Simulation summary

| crystal | symmetry | case | theory | remark | result | expt. |
|---|---|---|---|---|---|---|
| Ta4AlGe | I422 | - | PET-OMAD-S (machine-learned potential) | - | C44 112.2 GPa; isotropic Poisson ratio (VRH) 0.286; vL (polycrystal) 4.729 km/s; transverse wave speed cT in a polycrystalline solid 2.587 km/s; elastic Debye temperature θD 336.7 K | - |
| ScZr2Al | P4/mmm | - | r2SCAN | - | mass density 4.889 g cm⁻³; mean NN distance 3.013 angstrom; lattice parameter along the a axis 3.112 angstrom; lattice constant c 8.923 angstrom; average Sc-site bond length (12 nearest neighbors) 3.234 angstrom | - |
| AlB3N3Sb | R3m | - | AM05 | - | density of states within about 0.2 eV of the Fermi energy 0.143 states/eV per atom | - |
| TaTi2Sb | P4/mmm | - | r2SCAN | - | elastic Debye temperature θD 371.5 K | - |
| Lu3HfPd4 | Cm | +0.8% uniaxial strain along [001] | PET-OMat-S (machine-learned potential) | - | mean atomic volume 20.5 Å³/atom | - |
| CaRbCsClI3 | Imm2 | - | MS2 | doubtful: it includes the strain energy of another functional's geometry | formation energy -1.94 eV atom⁻¹ | - |
| Lu4N2O3 | C2/m | - | r2SCAN | - | frequency of the lowest Γ-point optical mode (negative values denote imaginary frequencies) 72.26 cm⁻¹; ε∞ (isotropic average) 5.048; orientationally averaged refractive index in the long-wavelength limit 2.247 | - |
| GaZrSc2C | P4/mmm | - | MACE-MPA-0 (machine-learned potential) | - | mean atomic volume 17.9 Å³/atom | - |
| Au2IrMg3 | P4/mmm | - | PBEsol | - | density of states within about 0.2 eV of the Fermi energy 0.283 states/eV per atom | - |
| C11b PdTi2 | - | - | EAM (force field) | - | mean atomic volume 17.2 Å³/atom | volume = 16.00 Å³/atom (diffraction) |
| AgTi | P-3m1 | 2 + 2 superlattice | PBEsol | - | resistivity ρ at 300 K 81.6 μΩ-cm | - |
| Rh3CaSiGe | P-6m2 | - | HSE06 | - | mean atomic volume 16.5 Å³/atom | - |
| AuNi2ZnN | P4/mmm | on the lattice of MgNi2AuN | HSE06 | - | total magnetic moment per atom 0.15 μB/atom | - |
| Al4N3As | Pmm2 | - | PBEsol | - | computed VBM–CBM gap 0.00 eV | - |
| Ta4Ti | R-3m | -3.6% biaxial strain in the (0001) plane | EAM (force field) | - | mean atomic volume 17.3 Å³/atom | - |
| Co4Ga3Ge | P4/mmm | -0.5% uniaxial strain along [110] | PET-OMat-S (machine-learned potential) | - | mean atomic volume 12.1 Å³/atom | - |